| formula | symmetry | system | theory | result | experiment |
|---|---|---|---|---|---|
| Al5Mn8V11 | P4/nmm | - | r2SCAN | magnetization M 0.51 Bohr magnetons per atom | - |
| MoRuAu2O6 | P21/m | - | r2SCAN+U | E_form -1.01 eV per atom | - |
| MoGaNa2O4 | R-3m | - | r2SCAN+U | volume 10.9 Å3/atom | - |
| hafnium titanate | P21/c | no spin | r2SCAN | E_form -3.54 eV per atom | HfTiO4 (orthorhombic alpha-PbO2 type, disordered, Pbcn): formation enthalpy -2034 kJ/mol, or -3.513 eV/atom (powder, 298 K, oxide-melt solution calorimetry with tabulated oxide enthalpies) |
| FeLa2S4 | P-1 | - | r2SCAN+rVV10 | crystallographic density D_x 4.61 g cm⁻³; energy relative to competing phases 57 meV/atom; cohesive energy (E_coh) 5.58 eV per atom | FeLa2S4 (monoclinic superstructure): density 4.98 g/cm³ (X-ray density, X-ray diffraction) |
| KBC2O6 | C2 | - | r2SCAN | volume 12.1 Å3/atom | - |
| In2SiO5 | Immm | - | r2SCAN | volume 12.0 Å3/atom | - |
| VIr2O6 | P42/mnm | - | HSE06 | computed smallest valence-to-conduction band separation at the same k-point 0.32 eV | - |
| SrCaFe(PO4)2 | P-1 | - | r2SCAN+U | weight fraction released as O2 in the first step 2.8 % | - |
| HfBa3O5 | Aem2 | - | r2SCAN | volume 18.0 Å3/atom | - |
| GaCsTe2 | C2/c | - | r2SCAN | shear modulus 5 GPa; elastic modulus 14 GPa | - |
| Na3GaAs2 | Ibam | - | HSE06 | computed energy band gap 1.39 eV | - |
| Ga3Br5 | R3 | - | r2SCAN+rVV10 | E_form -0.73 eV per atom | - |
| GaSb3O6 | P21 | - | r2SCAN+rVV10 | crystallographic density D_x 5.53 g cm⁻³; energy relative to competing phases 73 meV/atom; cohesive energy (E_coh) 4.40 eV per atom | - |
| Hg2GeSe4 | Fd-3m | - | r2SCAN+rVV10 | E_form -0.07 eV per atom | - |
| FeZrO4 | P21/c | - | r2SCAN+U | E_form -2.52 eV per atom | - |